Simulation summary

- WMo2Si6 [C222]: DFT (PBEsol) volume per atom 13.3 Å³/atom
- magnesium indium oxide (MgIn2O4) [I4/mmm, tetragonal]: rSCAN (remark: doubtful: it includes the strain energy of another functional's geometry) E_form -1.75 eV atom⁻¹
- Fe5Co intermetallic [P-3m1, trigonal]: MACE-MPA-0 (machine-learned potential) E_form 0.11 eV atom⁻¹
- KMnSO4 [Pnma]: PBE+U magnetization M 0.00 μ_B/atom
- Mn2SeTe [P-6m2, hexagonal]: LAK maximum site-projected spin moment 4.171 μB
- Cu6PdSn intermetallic [P4/mmm, tetragonal]: SevenNet-l3i5 (machine-learned potential) lowest zone-center optical phonon frequency (negative if imaginary) 92.17 1/cm
- V4FeAl intermetallic [P4/mcc, tetragonal]: DFT (PBE) volume per atom 13.8 Å³/atom
- In2NP [P3m1, trigonal], +1.6% isotropic strain within the (10-10) plane: DFT (LDA) average DOS within approximately ±0.2 eV of the Fermi level 0.131 states/eV per atom, total energy per atom referenced to zero strain 4.677 meV/atom, mean in-plane normal stress in the tension-positive convention 2.390 GPa
- Co2AgPd [P2/m], +1% uniaxial strain along [001]: PET-OMat-S (machine-learned potential) total energy per atom referenced to zero strain 0.663 meV/atom, uniaxial stress (tension positive) 1.539 GPa
- zirconium hafnium sulfide (Zr4HfS10) [Immm, orthorhombic]: DFT (r2SCAN) E_form -1.51 eV atom⁻¹
- Ba2ZnS3 [Pnma], -1% biaxial strain in the (001) plane: DFT (PBE) directionally averaged hole effective mass (harmonic mean) 0.714 m0, total energy per atom referenced to zero strain 1.459 meV/atom, mean in-plane normal stress in the tension-positive convention -0.796 GPa
- calcium cadmium sulfide (CaCd2S3) [Cmmm, orthorhombic]: AM05 volume per atom 23.8 Å³/atom
- WC [P63mc]: DFT (PBEsol) volume per atom 12.5 Å³/atom [observed: WC (P-6m2): volume 10.38 Å³/atom (diffraction)]
- barium iridium manganese oxide (Ba3IrMn2O9) [R3m, rhombohedral], -3% isotropic strain within the (0001) plane: DFT (PBEsol) a-axis lattice constant 5.454 Å, c-axis lattice parameter 21.74 Å, crystallographic density D_x 7.630 g/cm^3, mean NN distance 2.071 Å, smallest first-neighbour distance of barium 2.727 Å, first-shell Ba bond distance (max.) 3.456 Å
- lanthanum niobium oxide (LaNbO4) [I41/a, tetragonal], under an applied pressure of 9 GPa: DFT (PBE) volume per atom 13.4 Å³/atom [observed: LaNbO4 (C2/c) at ambient pressure: volume 13.95 Å³/atom (diffraction)]
- CdZn6Se3Te4 [R3m]: PET-OMat-S (machine-learned potential) volume per atom 27.8 Å³/atom
- Rh4CoAl3 intermetallic [P3m1, trigonal]: DFT (PBEsol) volume per atom 13.3 Å³/atom
- NbZrCN [P4/mmm, tetragonal], +1% isotropic strain within the (001) plane: PET-OMat-S (machine-learned potential) volume per atom 12.1 Å³/atom
- ZnNa2SiO4 [Pc, monoclinic], +2.4% isotropic strain within the (001) plane: DFT (PBE) (remark: doubtful) directionally averaged hole effective mass (harmonic mean) 5.040 m0
- B-Ta2O5 [C2/c]: vdW-DF-cx volume per atom 11.9 Å³/atom [observed: Ta2O5 (Pmmm): volume 12.73 Å³/atom (diffraction)]
- NiAs-type SnPt, uniaxial [11-20] strain of -2%: optB88-vdW volume per atom 21.5 Å³/atom [observed: unstrained SnPt (P63/mmc): volume 19.81 Å³/atom (diffraction)]
- Zn3Cd2S3Se2 [R3m, rhombohedral]: DFT (PBE) volume per atom 23.8 Å³/atom
- In2TeSe [Cm, monoclinic]: PBE+D3(BJ) a-axis lattice constant 21.68 Å, length of lattice vector b 4.185 Å, c-axis lattice parameter 8.871 Å, crystallographic density D_x 5.593 g/cm^3, mean NN distance 2.729 Å, cell angle beta (conventional cell) 105.1 °
- Mg2Zn3S4Se [R3m]: DFT (PBEsol) calculated band-gap energy 1.66 eV
- YTaO4 [I-4m2]: DFT (PBEsol) E_form -3.29 eV atom⁻¹ [observed: YTaO4 (M' monoclinic, P2/c): formation enthalpy -2067 kJ/mol (powder, 298 K, oxide melt solution calorimetry with literature oxide enthalpies)]
- ThTiB4 [Cmmm]: DFT (r2SCAN) crystallographic density D_x 7.826 g/cm^3, mean NN distance 2.073 Å, a-axis lattice constant 7.594 Å, length of lattice vector b 9.727 Å, c-axis lattice parameter 3.713 Å, average distance from the Ti site to its 11 nearest neighbors 2.437 Å
- GeHfO4 [Cmmm, orthorhombic], uniaxial [001] strain of -0.8%: SevenNet-l3i5 (machine-learned potential) (remark: without LO-TO splitting) ω_max(Γ) 759 1/cm
- Ge7Si [P3m1]: r2SCAN0 calculated band-gap energy 1.59 eV
- MgGeN2 [R-3m, rhombohedral]: HSE06@PBE calculated min. direct gap 4.110 eV [observed: MgGeN2 (Pna21): band gap 4.28 eV (film, optical transmittance)]
- Sn2GeSi5 [Cm, monoclinic]: PW91 volume per atom 24.3 Å³/atom
- iridium platinum silicide (IrPtSi2) [Pmn21, orthorhombic], uniaxial [100] strain of -0.5%: DFT (PBEsol) average DOS within approximately ±0.2 eV of the Fermi level 0.134 states/eV per atom
- H4MgZnO4 [C2/m], +0.75% uniaxial strain along [010]: PBE+D3(BJ) a-axis lattice constant 10.67 Å, length of lattice vector b 3.209 Å, c-axis lattice parameter 5.505 Å, crystallographic density D_x 3.237 g/cm^3, mean NN distance 1.198 Å, smallest first-neighbour distance of zinc 2.127 Å